Computed values

Sc2PC [R-3m], on the lattice of Sc2PO
functional: N12
density of states N(E) averaged over approximately EF ± 0.2 eV: 0.508 states/eV per atom
Fermi velocity averaged over the Fermi surface: 5.138 10⁵ m/s
free-carrier plasma energy averaged over all directions: 5.381 eV
free-carrier plasma energy in the ab plane: 5.576 eV
c-axis Drude plasma frequency: 4.967 eV
product of resistivity and electron mean free path, averaged over directions: 9.797 10⁻¹⁶ Ω m²

Br6 Cs1 Nb1 [R-3m, rhombohedral]
functional: r2SCAN
remark: doubtful
directionally averaged hole effective mass (harmonic mean): 1.856 mₑ

Ge1 Pt2 Si1 Zr2 [R3m, rhombohedral]
functional: PBEsol
cell volume per atom: 18.9 Å3/atom

Bi1 I1 S1 [C2/m, monoclinic]
functional: rVV10
cell volume per atom: 32.1 Å3/atom
measured: Bi1 I1 S1 (Pnma): volume = 29.62 Å³/atom (diffraction)